Calculated properties

RhPt₂Zn (C2/m); vdW-DF2; mean atomic volume 16.2 Å^3/atom
CsCa₂TaO₅ (Immm); PBEsol (remark: without LO-TO splitting); highest-frequency Γ mode without LO–TO splitting 715 cm^-1
CaHg₂ (C2/m); PBEsol; computed E_gap 0.00 eV
potassium hexafluoroarsenate (R3̄), +3% uniaxial deformation along [0001]; LDA; mean atomic volume 12.6 Å^3/atom; vs lab value: unstrained KAsF6 (R-3): volume = 14.17 Å³/atom (291 K, diffraction)
Na₂CdSiSe₄ (I4̄); rev-vdW-DF2; mean atomic volume 28.1 Å^3/atom
CsBeAs (P4/nmm); WC; bulk elastic modulus 10 GPa
Mo₆N (P3̄1m); HSE06; formation energy from the elements 0.14 eV per atom
Au2InSn7 (P1); PET-OMat-S (machine-learned potential); mean atomic volume 26.3 Å^3/atom
BaSrBiF (P4/nmm); PET-MAD-S 1.6 (machine-learned potential); Hill shear modulus 13.50 GPa; VRH Young's modulus 34.98 GPa; elastic stiffness constant C11 44.64 GPa; elastic stiffness constant C12 20.25 GPa; elastic stiffness constant C13 19.72 GPa; elastic stiffness constant C33 48.15 GPa
Mn₂IrGe (P4/mmm); HSE06; mean atomic volume 14.5 Å^3/atom
Rb₂Na₂Mg₃ZnAs₄ (Fmm2); vdW-DF2; mean atomic volume 28.3 Å^3/atom
Ta₂PdAuAl₂ (C2/m); mBEEF; formation energy from the elements -0.46 eV per atom
YCrF6 (R-3); HSE06; mean atomic volume 16.9 Å^3/atom
tin diselenide (R3̄m); rVV10; density of states N(E) averaged over approximately E_F ± 0.2 eV 0.295 states/eV per atom; mean carrier speed at the Fermi energy 2.655 10⁵ m/s; energy relative to the 1T phase 13.33 meV/atom
In₃GaP₃As (Amm2), +3% equibiaxial strain in (001), other strain components zero; SevenNet-0 (machine-learned potential); lowest q = 0 optical phonon frequency ν_opt (minus sign if imaginary) 62.97 cm^-1
WTiSi₃C₅ (P3m1), -1.6% uniaxial deformation along [112̄0]; r²SCAN; lowest q = 0 optical phonon frequency ν_opt (minus sign if imaginary) 74.24 cm^-1
delafossite PdCoO₂ (R3̄m), +0.8% biaxial strain parallel to (101̄0); HSE06; mean atomic volume 10.3 Å^3/atom
gamma-Y2Si2O7 (P21/c); DD-r²SCANH; computed smallest valence-to-conduction band gap at the same k-point 8.530 eV
InGa2AlSb2As2 (Cm), -3% uniaxial strain along [001]; HSE06; unit cell dimension a 14.13 Å; unit-cell edge length b 4.308 Å; c-axis length 7.170 Å; density ρ 5.217 g/cc; average nearest-neighbor distance 2.520 Å; shortest Al–neighbor distance in the first coordination shell 2.458 Å
GaSeI (C2/m); vdW-DF3-opt1; mean atomic volume 30.4 Å^3/atom
Ba₂IrZnO₆ (Fm3̄m), at a pressure of 3 GPa; HSE06 (remark: not the ground state); lowest q = 0 optical phonon frequency ν_opt (minus sign if imaginary) 119.5 cm^-1
NbIn₃ (I4/mmm); HSE06; mean atomic volume 20.6 Å^3/atom
Hf₂Pt₃Al (R3̄m); HSE12s+SOC; density of states N(E) averaged over approximately E_F ± 0.2 eV 0.462 states/eV per atom
ZrGeO4 (Cmmm), -1.5% biaxial strain in the (001) plane; DD-PBE0; computed smallest valence-to-conduction band gap at the same k-point 3.638 eV